Computed values

At the DFT-PBEsol level, NbO6Pb2Zr in P4/mmm, #123 shows a unit-cell parameter a of 4.090 Å, a unit-cell parameter c of 8.189 Å, a mass per unit volume of 8.419 g cm⁻³, a mean NN distance of 2.198 Å, a smallest first-neighbour distance of niobium of 1.996 Å and a d_max from Nb to its first coordination shell of 2.045 Å.

At the DFT-PBEsol level, AsGaInSb in Pmm2, #25 shows a unit-cell parameter a of 4.286 Å, a unit-cell parameter b of 4.324 Å, a unit-cell parameter c of 6.130 Å, a mass per unit volume of 5.573 g cm⁻³ and a mean NN distance of 2.582 Å.

At the DFT-PBEsol level, CuHfO4Sr in I4mm, #107 (10 GPa) shows a unit-cell parameter a of 3.706 Å, a unit-cell parameter c of 11.68 Å, a mass per unit volume of 8.154 g cm⁻³, a mean NN distance of 2.018 Å, a smallest first-neighbour distance of oxygen of 1.853 Å and a d_max from O to its first coordination shell of 2.065 Å.

According to DFT-PBE, AsTaTe4 in Cmmm, #65 (1 GPa) has a unit-cell parameter a of 9.600 Å, a unit-cell parameter b of 9.704 Å, a unit-cell parameter c of 3.944 Å, a mass per unit volume of 6.925 g cm⁻³, a mean NN distance of 2.777 Å and a smallest first-neighbour distance of arsenic of 2.835 Å.

According to DFT-PBE, GeSi7C8 in P3m1 (+1.5% uniaxial strain along [0001]) has a unit-cell parameter a of 3.110 Å, a unit-cell parameter c of 20.70 Å, a mass per unit volume of 3.499 g cm⁻³, a mean NN distance of 1.908 Å, a smallest first-neighbour distance of carbon of 1.902 Å and a d_max from C to its first coordination shell of 2.033 Å.

At the DFT-r2SCAN level, LiMg2Ag in Fm-3m (+0.75% uniaxial strain along [111]) shows a unit-cell parameter a of 6.636 Å, a mass per unit volume of 3.714 g cm⁻³, a mean NN distance of 2.868 Å, a smallest first-neighbour distance of magnesium of 2.868 Å, a d_max from Mg to its first coordination shell of 2.891 Å and an average transverse strain of -0.114 %.

At the DFT-PBE level, Ag2InGaS4 in I-4 (at 4 GPa) shows a unit-cell parameter a of 5.742 Å, a unit-cell parameter c of 10.81 Å, a mass per unit volume of 4.923 g cm⁻³, a mean NN distance of 2.362 Å, a smallest first-neighbour distance of indium of 2.468 Å and a d_max from In to its first coordination shell of 2.468 Å.

At the DFT-PBE level, Fe2Mn2Ni5Pt in P4mm, #99 ([001] axis strained uniaxially by -1%) shows a unit-cell parameter a of 2.667 Å, a unit-cell parameter c of 17.13 Å, a mass per unit volume of 9.675 g cm⁻³, a mean NN distance of 2.527 Å, a smallest first-neighbour distance of platinum of 2.660 Å and a d_max from Pt to its first coordination shell of 2.667 Å.

At the DFT-r2SCAN level, ordered Hf0.4Ti0.6N in C2/m, #12 (under biaxial strain of +1% in the (001) plane) shows a unit-cell parameter a of 9.858 Å, a unit-cell parameter b of 4.417 Å, a unit-cell parameter c of 6.910 Å, a mass per unit volume of 8.967 g cm⁻³, a mean NN distance of 2.148 Å and a smallest first-neighbour distance of nitrogen of 2.124 Å.

According to DFT-PBEsol, Mo4W3 in R3m, #160 ([0001] axis strained uniaxially by -0.75%) has a unit-cell parameter a of 4.452 Å, a unit-cell parameter c of 18.92 Å, a mass per unit volume of 14.35 g cm⁻³, a mean NN distance of 2.701 Å, a smallest first-neighbour distance of tungsten of 2.699 Å and a d_max from W to its first coordination shell of 2.725 Å.

At the DFT-PBEsol level, Nb in Im-3m (at 4 GPa) shows a unit-cell parameter a of 3.245 Å, a mass per unit volume of 9.034 g cm⁻³, a mean NN distance of 2.810 Å, a smallest first-neighbour distance of niobium of 2.810 Å, a d_max from Nb to its first coordination shell of 2.810 Å and a relative volume variation of -2.032 %. Experimentally, Nb (Im-3m) at ambient pressure has a density of 8.55 g/cm³ (298 K). Experimentally, Nb (bcc, Im-3m) at ambient pressure has a = 3.301 Å (298 K).

At the DFT-PBE level, GeNiPtSi in Pm, #6 (under biaxial strain of +1.5% in the (001) plane) shows a unit-cell parameter a of 5.561 Å, a unit-cell parameter b of 3.605 Å, a unit-cell parameter c of 5.906 Å, a mass per unit volume of 9.944 g cm⁻³, a mean NN distance of 2.390 Å and a smallest first-neighbour distance of platinum of 2.449 Å.

At the DFT-PBEsol level, Cu2GaIr in Fm-3m, #225 (10 GPa) shows a unit-cell parameter a of 5.816 Å, a mass per unit volume of 13.14 g cm⁻³, a mean NN distance of 2.518 Å, a smallest first-neighbour distance of iridium of 2.518 Å, a d_max from Ir to its first coordination shell of 2.518 Å and a relative volume variation of -4.343 %.

At the DFT-PBE level, Co4Sn8Tm in I4/mmm, #139 shows a unit-cell parameter a of 9.420 Å and a unit-cell parameter c of 5.791 Å.

According to DFT-PBEsol, Co2NiSi6 in P-3m1, #164 (4 GPa) has a unit-cell parameter a of 3.732 Å, a unit-cell parameter c of 9.200 Å, a mass per unit volume of 5.162 g cm⁻³, a mean NN distance of 2.270 Å, a smallest first-neighbour distance of cobalt of 2.251 Å and a d_max from Co to its first coordination shell of 2.297 Å.

According to DFT-PBE, Bi2TiZn in P3m1, #156 (under biaxial strain of +2.4% in the (0001) plane) has a unit-cell parameter a of 4.482 Å, a unit-cell parameter c of 7.083 Å, a mass per unit volume of 7.158 g cm⁻³, a mean NN distance of 2.773 Å, a smallest first-neighbour distance of zinc of 2.776 Å and a d_max from Zn to its first coordination shell of 3.035 Å.

According to rev-vdW-DF2, ClIn2P in P-6m2, #187 has a unit-cell parameter a of 4.189 Å, a unit-cell parameter c of 17.94 Å, a mass per unit volume of 3.607 g cm⁻³ and a mean NN distance of 2.667 Å.

According to DFT-PBE, ZnSnO2 in Pm (+0.75% biaxial strain in the (001) plane) has a unit-cell parameter a of 3.624 Å, a unit-cell parameter b of 3.464 Å, a unit-cell parameter c of 5.201 Å, a mass per unit volume of 5.680 g cm⁻³, a mean NN distance of 2.039 Å and a smallest first-neighbour distance of oxygen of 1.990 Å.

At the DFT-r2SCAN level, Co2IrTi in P4/mmm, #123 (under biaxial strain of +1% in the (110) plane) shows a unit-cell parameter a of 3.669 Å, a unit-cell parameter c of 3.701 Å, a mass per unit volume of 11.93 g cm⁻³, a mean NN distance of 2.574 Å, a smallest first-neighbour distance of cobalt of 2.574 Å and a d_max from Co to its first coordination shell of 2.615 Å.

According to DFT-PBEsol, K2NbO6Sb in P4/mmm, #123 (10 GPa) has a unit-cell parameter a of 3.920 Å, a unit-cell parameter c of 7.807 Å, a mass per unit volume of 5.384 g cm⁻³ and a mean NN distance of 2.117 Å.

According to PBE+D3(BJ), hafnium tetrachloride in P2/c, #13 has a unit-cell parameter a of 6.289 Å, a unit-cell parameter b of 7.339 Å, a unit-cell parameter c of 6.176 Å, a mass per unit volume of 3.942 g cm⁻³, a mean NN distance of 2.384 Å and an angle β between the conventional lattice vectors a and c of 108.8 °. As measured, HfCl4 (P2/c) has a = 6.327, b = 7.377, c = 6.2 Å (diffraction, on the paper's own axes) and a density of 3.9 g/cm³.

According to rev-vdW-DF2, Ge2BiSbS5 in R3m has a unit-cell parameter a of 3.868 Å, a unit-cell parameter c of 48.87 Å, a mass per unit volume of 5.006 g cm⁻³, a mean NN distance of 2.644 Å, a smallest first-neighbour distance of sulfur of 2.528 Å and a d_max from S to its first coordination shell of 3.003 Å.

At the PBE+D3(BJ) level, Mo3S7SeW in P3m1, #156 ([1-100] axis strained uniaxially by -1.5%) shows a unit-cell parameter a of 3.132 Å, a unit-cell parameter c of 24.38 Å, a mass per unit volume of 6.157 g cm⁻³, a mean NN distance of 2.400 Å, a smallest first-neighbour distance of sulfur of 2.383 Å and a d_max from S to its first coordination shell of 2.410 Å.

At the DFT-PBE level, Cd2Ni3P6Si3 in I-43m, #217 shows a unit-cell parameter a of 9.789 Å.

According to DFT-PBEsol, Fe2C in Pnnm (spins ferromagnetic) has a unit-cell parameter a of 4.246 Å, a unit-cell parameter b of 4.609 Å, a unit-cell parameter c of 2.792 Å, a mass per unit volume of 7.518 g cm⁻³ and a mean NN distance of 1.896 Å. Measurements on Fe2C (Pnnm) find a = 4.318 Å (nanostructure, quoted experiment, on the paper's own axes). Measurements on Fe2C (phase not stated) find a density of 7.185 g/cm³ (X-ray).

According to DFT-r2SCAN, Ce3ZrO8 in P4/mmm has a unit-cell parameter a of 3.777 Å, a unit-cell parameter c of 10.74 Å, a mass per unit volume of 6.935 g cm⁻³ and a mean NN distance of 2.304 Å.

At the DFT-PBE level, MgCdZn2S4 in P3m1 shows a unit-cell parameter a of 3.973 Å, a unit-cell parameter c of 13.06 Å, a mass per unit volume of 3.679 g cm⁻³, a mean NN distance of 2.398 Å, a smallest first-neighbour distance of magnesium of 2.442 Å and a d_max from Mg to its first coordination shell of 2.468 Å.

According to DFT-PBEsol, GaIn2N3 in P3m1, #156 has a unit-cell parameter a of 3.416 Å, a unit-cell parameter c of 16.74 Å, a mass per unit volume of 6.702 g cm⁻³ and a mean NN distance of 2.045 Å.

According to DFT-PBEsol, BaO6SrTiZr in Pmm2, #25 has a unit-cell parameter a of 5.694 Å, a unit-cell parameter b of 5.702 Å, a unit-cell parameter c of 4.143 Å, a mass per unit volume of 5.680 g cm⁻³ and a mean NN distance of 2.109 Å.

At the DFT-PBE level, GeMoSi3W in Amm2, #38 shows a unit-cell parameter a of 4.603 Å, a unit-cell parameter b of 4.600 Å, a unit-cell parameter c of 7.968 Å, a mass per unit volume of 8.597 g cm⁻³, a mean NN distance of 2.622 Å and a smallest first-neighbour distance of tungsten of 2.622 Å.

At the PBE+D3(BJ) level, SSeSn in P21/m, #11 (under biaxial strain of +1.6% in the (100) plane) shows a unit-cell parameter a of 5.809 Å, a unit-cell parameter b of 3.818 Å, a unit-cell parameter c of 6.596 Å, a mass per unit volume of 5.216 g cm⁻³, a mean NN distance of 2.647 Å and a smallest first-neighbour distance of tin of 2.604 Å.

According to DFT-r2SCAN, CN3Nb2Ta2 in I4/mmm, #139 (under biaxial strain of -1.5% in the (001) plane) has a unit-cell parameter a of 4.355 Å, a unit-cell parameter c of 8.923 Å, a mass per unit volume of 11.81 g cm⁻³, a mean NN distance of 2.174 Å, a smallest first-neighbour distance of niobium of 2.168 Å and a d_max from Nb to its first coordination shell of 2.293 Å.